Computed values

PET-OMat-S+D3(BJ) (machine-learned potential) run on 1T-hafnium diselenide (space group P-3m1), under 2 GPa pressure finished: cell volume per atom = 23.2 Å^3/atom
PBEsol+D3(BJ) run on AsSbSr3 (space group Pm-3m) finished: cell volume per atom = 36.7 Å^3/atom
revTPSS run on sudburyite (palladium antimonide) (space group P6_3/mmc), biaxially strained by +3% in the (10-10) plane finished: cell volume per atom = 20.5 Å^3/atom; vs experiment: unstrained PdSb (P63/mmc): volume 20.10 Å³/atom (diffraction)
r²SCAN+rVV10 run on O8Si3Ti (space group P3m1) finished: cell volume per atom = 18.5 Å^3/atom
DFT (PBEsol) run on kesterite CZTSe (space group I-4), biaxially strained by +2.4% in the (001) plane finished: cell volume per atom = 23.1 Å^3/atom; vs experiment: unstrained Cu2ZnSnSe4 (I-42m): volume 22.93 Å³/atom (diffraction)
DFT (PBE) run on wurtzite aluminum antimonide, under 0.5 GPa pressure finished: cell volume per atom = 29.9 Å^3/atom; vs experiment: AlSb (F-43m) at ambient pressure: volume 28.86 Å³/atom (diffraction)
DFT (PBE) run on GeO8Ta2Zr (space group P-4m2) finished: cell volume per atom = 11.3 Å^3/atom
DFT (LDA) run on vanadium diselenide (VSe2) (space group P-3m1) (remark: not the ground state) finished: cell volume per atom = 18.5 Å^3/atom
GFN1-xTB (tight binding) run on Ga2AlP3 (space group P3m1), -1% uniaxial strain along [0001] finished: cell volume per atom = 22.0 Å^3/atom
DFT (PBEsol) run on ordered Sn0.5Ge0.5 (space group I-4m2), under 6 GPa pressure finished: cell volume per atom = 20.9 Å^3/atom
MACE-MPA-0 (machine-learned potential) run on CaCu5-type Co5La (space group P6/mmm), under 9 GPa pressure finished: cell volume per atom = 13.7 Å^3/atom; vs experiment: Co5La (P6/mmm) at ambient pressure: volume 14.96 Å³/atom (diffraction)
MACE-MPA-0 (machine-learned potential) run on AsCoRh (space group P-62m) finished: cell volume per atom = 13.9 Å^3/atom; vs experiment: AsCoRh (Pnma): volume 12.99 Å³/atom (diffraction)
PET-MAD-S 1.6 (machine-learned potential) run on C54-titanium disilicide, under 6 GPa pressure finished: cell volume per atom = 13.3 Å^3/atom; vs experiment: TiSi2 (Fddd) at ambient pressure: volume 14.14 Å³/atom (diffraction)
DFT (PBEsol) run on SeSn3Te2 (space group P-3m1) finished: cell volume per atom = 29.4 Å^3/atom
DFT (PBEsol) run on NbS4Ti (space group Pmn2_1) finished: cell volume per atom = 18.5 Å^3/atom
PET-OMat-S (machine-learned potential) run on NiRuSi4 (space group R-3m), under 6 GPa pressure finished: cell volume per atom = 13.8 Å^3/atom
DFT (PBEsol) run on ordered SnS0.125Te0.875 (space group Pmmm), biaxially strained by -1% in the (100) plane finished: cell volume per atom = 29.5 Å^3/atom
DFT (PBEsol) run on Co3Cu3Sb2 (space group P4mm) finished: cell volume per atom = 13.1 Å^3/atom
MACE-MPA-0 (machine-learned potential) run on AlCsOS (space group Pmm2) finished: cell volume per atom = 22.9 Å^3/atom
r²SCAN+rVV10 run on Rh2Si2Th (space group I4/mmm), biaxially strained by +2.4% in the (100) plane finished: cell volume per atom = 17.4 Å^3/atom
DFT (PBE) run on CFe2V4 (space group Fd-3m) finished: cell volume per atom = 11.4 Å^3/atom
MACE-MPA-0 (machine-learned potential) run on antiperovskite CTi3Tl finished: cell volume per atom = 15.2 Å^3/atom
PET-MAD-S 1.6 (machine-learned potential) run on ordered Mg0.5Zn0.5O (space group Pmn2_1), -0.8% strain applied along the [001] axis finished: cell volume per atom = 11.8 Å^3/atom
MACE-MPA-0 (machine-learned potential) run on β-silicon nitride, biaxially strained by -1.6% in the (0001) plane finished: cell volume per atom = 10.3 Å^3/atom; vs experiment: unstrained Si3N4 (P63/m): volume 10.42 Å³/atom (diffraction)